Calculated properties

compound & space group & system & method & result & measured \\
\hline
TlCuF5 & C2/c & - & r2SCAN+rVV10 & formation energy -1.9 eV per atom & - \\
As1 Fe1 Ni1 O5 & Imma, #74 & - & r2SCAN & formation energy -1.4 eV per atom & - \\
C2 Mn1 N2 & P$\bar{4}$3m, #215 & - & r2SCAN+rVV10 & density 1.60 g/cm³; energy above competing phases 425 meV/atom; cohesive energy 5.54 eV/atom & - \\
B3 Co1 Ti1 & Imma, #74 & - & r2SCAN & largest atomic moment 0.14 μB; magnetisation 0.02 T; size of the spin polarisation at Fermi level 4 %; lead of parallel spins over the best other order 0.0 meV per magnetic atom & - \\
MoAlB MAB phase & - & - & PBE & formation energy -0.5 eV per atom & formation enthalpy = -132 kJ/mol (layered orthorhombic MoAlB, ceramic, 298 K, thermal analysis and calorimetry with literature data for MoB and Al) \\
Br8 Ta1 Y1 & I$\bar{4}$, #82 & - & r2SCAN+rVV10 & volume 27 Å³ per atom & - \\
pyrochlore Cd$_{2}$Os$_{2}$O$_{7}$ & - & - & r2SCAN & density 8.99 g/cm³; energy above competing phases -87 meV/atom; cohesive energy 4.72 eV/atom & - \\
La4Pt3Ge2Te2 & Imm2 & - & PBE & density 8.94 g/cm³; energy above competing phases 6 meV/atom; cohesive energy 5.41 eV/atom; states at Fermi level 0.18 per eV per atom & - \\
Cl3 K1 V1 & Pnma, #62 & - & r2SCAN+U+rVV10 & formation energy -1.9 eV per atom & Cl3 K1 V1 (phase not stated): formation enthalpy = -235.1 kcal/mol \\
Na3 O5 Sc1 Th1 & Cm, #8 & - & r2SCAN & density 5.29 g/cm³; energy above competing phases 79 meV/atom; cohesive energy 5.60 eV/atom & - \\
high-temperature tetragonal La$_{2}$NiO$_{4}$ & - & - & r2SCAN & net magnetic moment 0.0 μB per atom & - \\
C4 Ga1 Mo2 V3 & P$\bar{6}$m2, #187 & nonmagnetic calculation & r2SCAN & volume 11 Å³ per atom & - \\